formula; space group; system; expt.; theory; remark; result
ZnNa2Br4; Pnma; -2.25% biaxial strain in the (001) plane, other dimensions held; -; DFT (PBEsol); -; "E_strain 3.444 meV atom⁻¹; half-trace of the in-plane stress tensor (compression negative) -0.770 GPa"
HfNbTi2O8; P422; -0.8% biaxial strain in the (100) plane; -; DFT (PBEsol); doubtful: the cells may differ in a second way, such as a distortion that only some of them made, so their differences needn't come from the stated change; "theoretical density 6.838 g cm⁻³; average nearest-neighbor distance 1.915 Å; shortest bond length from Nb to its first coordination sphere 2.070 Å; maximum first-shell bond length around niobium 2.204 Å; strain along the (100) plane normal 0.946 %"
LiInTe2; R3m; -; -; DFT (r2SCAN); -; ΔEf -0.7 eV/atom
Zn2Sc2O5; P63/mmc; -1.5% biaxial strain in the (11-20) plane; -; MACE-MPA-0 (machine-learned potential); -; atomic volume 12 Å^3/atom
In4SbBi3; Pmma; Pmma order with 50% unlike pairs; -; PET-OMAD-S (machine-learned potential); -; ΔE relative to the I4mm configuration -0.288 meV atom⁻¹
Co4Hf4Si7; I4/mmm; +2% biaxial strain in the (001) plane; -; SevenNet-0 (machine-learned potential); -; "E_strain 10.68 meV atom⁻¹; half-trace of the in-plane stress tensor (compression negative) 5.946 GPa"
HgCdPCl; Pmm2; -; -; DFT (PBE); -; theoretical direct band gap 1.175 eV
ordered Rb0.5Na0.5PbCl3; P4/mmm; -; -; BLYP; -; electron band mass 0.66 m₀
SnPb2I6; P3m1; +3% biaxial strain in the (0001) plane; -; MS2; -; electron band mass 0.44 m₀
ordered W0.375Mo0.625; P2/m; -; -; EAM (force field); -; "shear modulus (VRH average) 135.4 GPa; Hill-averaged Young's modulus 353.1 GPa; Poisson's ratio (Hill) 0.304; aggregate compressional wave velocity VP 5.963 km s⁻¹; transverse acoustic velocity vT in polycrystalline form 3.163 km s⁻¹; θD from elastic constants 419.2 K"
chromic chloride; -; two-dimensional structure, +1% biaxial strain in its plane; -; DFT-LDA; -; magnetic moment per atom 0.8 μB per atom
NbY; P-6m2; -; -; DFT (PBE); without LO-TO splitting; maximum zone-center phonon frequency (no LO-TO splitting) 143 cm^-1
ordered Hf0.25Zr0.25Ti0.5Si; Pm; +3.6% biaxial strain in the (001) plane; -; DFT (PBEsol); -; "maximum first-shell bond length around hafnium 2.811 Å; strain along the (001) plane normal -2.890 %"
TiAl2SrO6; R32; at 3 GPa; -; DFT (PBEsol); doubtful; electron band mass 1.76 m₀
Rh2CdO4; Fd-3m; -; -; DFT (PBE); -; electron band mass 0.53 m₀
NiCo2Pt; P3m1; -; -; PET-OMat-S (machine-learned potential); -; bulk elastic modulus 208 GPa
beryllium selenide; P4_2/mnm; -; -; GFN1-xTB (tight binding); -; energy difference ΔE with respect to the wurtzite phase 68.97 meV atom⁻¹
AlInO3; Cm; -0.75% uniaxial strain along [001]; -; PW91; doubtful; reciprocal of the direction-averaged inverse hole effective mass 3.182 m₀
ZrMoN2; R-3m; -; -; PET-MAD-S 1.6 (machine-learned potential); -; "stiffness matrix element C44 172.1 GPa; Poisson's ratio (Hill) 0.359; aggregate compressional wave velocity VP 6.589 km s⁻¹; transverse acoustic velocity vT in polycrystalline form 3.088 km s⁻¹; θD from elastic constants 464.6 K"
simple cubic elemental bismuth; -; at 3 GPa; Bi (R-3m) at ambient pressure: volume 35.39 Å³/atom (diffraction); PET-MAD-S 1.6 (machine-learned potential); -; atomic volume 33 Å^3/atom
ordered Hf0.5Zr0.5N; Pmmn; -; -; PET-MAD-S 1.6 (machine-learned potential); -; atomic volume 12 Å^3/atom
SnSSe; R3m; -; -; MACE-MPA-0 (machine-learned potential); doubtful: it includes the strain energy of another functional's geometry; ΔEf -0.1 eV/atom
ordered Zn0.25Cd0.75Se; P-43m; -; -; PET-OMat-S (machine-learned potential); -; atomic volume 28 Å^3/atom
K2Se5; P212121; -; -; PET-OMat-S (machine-learned potential); doubtful: it relaxed to a cell whose proportions differ from the given one's by over 8%; atomic volume 35 Å^3/atom
Pb2HfTiO6; I4/m; +0.8% biaxial strain in the (001) plane; -; DFT (PBEsol); -; "a 5.683 Å; c-axis length 8.029 Å; theoretical density 9.438 g cm⁻³; average nearest-neighbor distance 2.114 Å; shortest bond length from Hf to its first coordination sphere 2.060 Å; maximum first-shell bond length around hafnium 2.078 Å"
Hf2N2O; Cmc2_1; -; -; vdW-DF; -; electron band mass 0.89 m₀
CuBiBr4; Cmmm; -; -; hybrid DFT (HSE06); -; theoretical direct band gap 1.843 eV
AlIn2As3; P3m1; -; -; GW (G₀W₀@PBE); -; theoretical bandgap 0.8 eV
ordered Mg0.25Cd0.5Zn0.25O; Pm; -; -; MACE-MPA-0 (machine-learned potential); -; ΔEf -1.6 eV/atom
Pb3Mg3S4Se2; Cm; -; -; DFT (PBEsol); -; average distance from the Pb site to its 6 nearest neighbors 2.948 Å
rock-salt aluminium nitride; -; -3% biaxial strain in the (001) plane, other dimensions held; -; DFT (PBEsol); -; "E_strain 32.37 meV atom⁻¹; half-trace of the in-plane stress tensor (compression negative) -22.93 GPa"
Cd5MgSe3Te3; P3m1; +1% uniaxial strain along [0001]; -; DFT (PBEsol); -; average transverse strain -0.301 %